Calculated properties

Task: estimate the PET-OMat-S (machine-learned potential) result for Zr3PdAl3Si2 (P-62m).
Answer: lowest optical phonon frequency at Γ (imaginary shown as negative) 101.9 cm⁻¹

Task: estimate the r2SCAN meta-GGA result for Mg2Zn3CdSe2Te4 (C2).
Answer: directional harmonic mean hole mass ⟨1/m_h*⟩⁻¹ 0.330 m_0, maximum phonon frequency at Γ (simulation cell) 284.7 cm⁻¹ and enthalpy of mixing ΔH_mix from the Imm2 end members MgZn2SeTe2 and MgCd2SeTe2 6.155 meV per atom

Q: What does GGA-PBEsol give for MgPb3SnS5 (R3m) (ε_[0001] = -1.2%, uniaxial)?
A: The energy difference ΔE with respect to the unstrained lattice is 0.641 meV per atom and the uniaxial stress σ (positive in tension) is -0.718 GPa.

Task: estimate the GGA-PBEsol result for ordered Mg0.25Zn0.75S0.5Te0.5 (C2) (ε_[100] = -1.6%, uniaxial).
Answer: cell volume per atom 24.1 Å³/atom

Q: What does r2SCAN meta-GGA give for Ni2CuAl (P4/mmm)?
A: The heat of formation is -0.40 eV/atom.
Experiment gives Ni2CuAl (alloy, Pm-3m) a formation enthalpy of -155.6 kJ/mol (high-temperature direct reaction calorimetry).

Q: What does GGA-PBEsol give for Ca2PtAuP2 (Amm2)?
A: The cell volume per atom is 20.0 Å³/atom.

Task: estimate the r2SCAN meta-GGA result for Y2ZrZn3 (C2/m).
Answer: DOS within ~0.4 eV of E_F 0.834 states/eV per atom

Task: estimate the GGA-PBEsol result for MgCdZnSe2S (C2).
Answer: B_0 57 GPa